Simulation summary

Pd$_2$ScY (#225) was studied in PET-OMat-S (machine-learned potential), where its G$_{Hill}$ equals 23.39 GPa, its VRH Young's modulus equals 64.95 GPa, its elastic tensor component C$_{11}$ equals 134.2 GPa, its elastic tensor component C$_{12}$ equals 78.19 GPa, its elastic tensor component C$_{44}$ equals 20.73 GPa and its Poisson's ratio ν$_H$ in the Hill approximation equals 0.388. Within PET-OMAD-S (machine-learned potential), BeS$_5$Zn$_4$ (#160) is found to have a G$_{Hill}$ of 36.42 GPa, a VRH Young's modulus of 94.65 GPa, an elastic tensor component C$_{11}$ of 132.9 GPa, an elastic tensor component C$_{12}$ of 53.97 GPa, an elastic tensor component C$_{13}$ of 45.49 GPa and an elastic tensor component C$_{33}$ of 153.0 GPa. PdPt$_3$Y$_2$Zn$_2$ (#156) was studied in AM05, where its density of states within about 0.2 eV of the Fermi energy equals 0.394 states/eV per atom. Within PBEsol, InSbSn (#156) (+1.5% strain applied along the [0001] axis) is found to have a density of states within about 0.2 eV of the Fermi energy of 0.394 states/eV per atom and a mean Fermi velocity ⟨v$_F$⟩ of 9.101 10⁵ m/s. Within BEEF-vdW, AlAs$_2$In$_3$Sb$_2$ (#35) (-0.5% strain applied along the [010] axis) (remark: without LO-TO splitting) is found to have a maximum zone-center phonon frequency (no LO-TO splitting) of 291 cm⁻¹. the calcium palladium nickel phosphide CaPdNiP$_{2}$ (I$\bar{4}$m2) (under uniaxial strain of +1.2% in the [001] direction) was studied in PBEsol (remark: without LO-TO splitting), where its maximum zone-center phonon frequency (no LO-TO splitting) equals 401 cm⁻¹. InN$_4$Sc$_2$Y (#99) was studied in PBEsol (remark: without LO-TO splitting), where its maximum zone-center phonon frequency (no LO-TO splitting) equals 605 cm⁻¹. Within HISS, CaLa2Mg (P4mm) is found to have a density of states within about 0.2 eV of the Fermi energy of 1.013 states/eV per atom and a mean Fermi velocity ⟨v$_F$⟩ of 2.908 10⁵ m/s. Within HISS+SOC, CsHgLiTe$_2$ (#67) is found to have a calculated bandgap of 2.59 eV. CsNaHgTe2 (I-4m2) was studied in HSE06, where its lattice parameter a equals 4.820 Å, its c lattice constant equals 15.86 Å, its density ρ equals 5.511 g cm⁻³ and its mean distance to the closest neighbouring atom equals 3.192 Å. AgCa$_6$Pt (#38) was studied in HSE06 (remark: without LO-TO splitting), where its maximum zone-center phonon frequency (no LO-TO splitting) equals 187 cm⁻¹. GeO$_6$Sn$_2$Sr (#44) was studied in PBEsol (remark: doubtful: this method may have relaxed the cell to another structure than the given one), where its static k value equals 43.9. Within PET-OMat-S (machine-learned potential), Br$_4$Cl$_2$CsSbZn (#5) is found to have a B$_0$ of 12 GPa. Within r²SCAN, OsP$_4$Si$_4$ (#1) (+3% strain along [010], no Poisson relaxation) is found to have a minimum optical phonon frequency ω$_{min}$ at the Γ point (imaginary modes negative) of 180.8 cm⁻¹, a relative permittivity ε$_r$ (electronic contribution, averaged over directions) of 13.22 and a zero-frequency electronic refractive index (directional average) of 3.636. Within rSCAN, cubic perovskite Cl$_3$CsMg is found to have an electron band mass of 0.36 m0. Within r²SCAN, CrF$_6$Zn (#148) is found to have an atomic volume of 11.9 A^3/atom. Within optB88-vdW, HfMoSe2Te2 (P-6m2, #187) is found to have a density of states within about 0.2 eV of the Fermi energy of 0.410 states/eV per atom. Within PBEsol, Mo$_2$NbSi$_2$ (#127) is found to have an elastic tensor component C$_{33}$ of 347.9 GPa, an elastic tensor component C$_{44}$ of 129.7 GPa, a Poisson's ratio ν$_H$ in the Hill approximation of 0.319, a longitudinal sound speed in the polycrystalline material of 6.712 km/s, a transverse acoustic velocity v$_T$ in polycrystalline form of 3.459 km/s and a Debye temperature derived from elastic moduli of 472.0 K. BeMg$_2$Te$_5$Zn$_2$ (#160) (-1.2% strain applied along the [1$\bar{1}$00] axis) was studied in PBEsol, where its strain-induced change in total energy equals 0.685 meV/atom and its uniaxial normal stress (compression negative) equals -0.635 GPa. Within LDA, HfMoNiTi (#99) is found to have an atomic volume of 15.0 A^3/atom. Ge$_3$HfN$_8$Si$_2$ (#160) was studied in r²SCAN (remark: without LO-TO splitting), where its maximum zone-center phonon frequency (no LO-TO splitting) equals 1005 cm⁻¹. AlAs$_2$B$_3$P$_2$ (#156) ((0001) biaxial strain, ε = +1%) was studied in r²SCAN, where its lattice strain Δd/d$_0$ of the (0001) planes equals -0.228 %. Pb3Zn2Se5 (C2/m) was studied in LDA (remark: doubtful: the gap is so narrow that the bands may be crossed or inverted), where its calculated bandgap equals 0.04 eV. AgF$_2$K (#166) was studied in LDA (remark: doubtful: it relaxed to a cell whose proportions differ from the given one's by over 8%), where its atomic volume equals 18.6 A^3/atom. Within SevenNet-0 (machine-learned potential), Al$_2$As$_2$Ga$_3$Sb$_3$ (#160) (remark: without LO-TO splitting) is found to have a maximum zone-center phonon frequency (no LO-TO splitting) of 295 cm⁻¹. Within PET-OMAD-S (machine-learned potential), KNa$_2$O$_4$P (#121) is found to have a minimum optical phonon frequency ω$_{min}$ at the Γ point (imaginary modes negative) of 107.5 cm⁻¹. Within r2SCAN+D4, AgAl$_3$As$_2$Se$_2$ (#115) is found to have an atomic volume of 23.5 A^3/atom. SeZn (#160) was studied in r²SCAN, where its minimum optical phonon frequency ω$_{min}$ at the Γ point (imaginary modes negative) equals 44.36 cm⁻¹. CdO$_3$V (#63) was studied in r2SCAN+D3(BJ)-ATM, where its total magnetic moment per atom equals 0.20 μB/atom. Experiment gives CdO3V (Pnma) a net moment of 0.2 μB/atom (roughly, at 2 K, by SQUID magnetometry, on a polycrystal). Within LDA, Cs2KRbAg2Sb2 (Pm, #6) (remark: doubtful: it includes the strain energy of another functional's geometry) is found to have a ΔE$_{mix}$ vs. Ama2 CsRbAgSb and Ama2 CsKAgSb of -0.401 meV/atom. Within PBEsol on HSE06 bands + spin-orbit coupling, CuPt-ordered AlInP$_2$ (#160) (remark: doubtful) is found to have a μ$_h$ along c at 300 K of 60.35 cm²/Vs. AgCsMgTe$_2$ (#67) was studied in r2SCAN+D3(BJ) (remark: doubtful), where its hole eff. mass (directional harmonic avg.) equals 0.730 m0.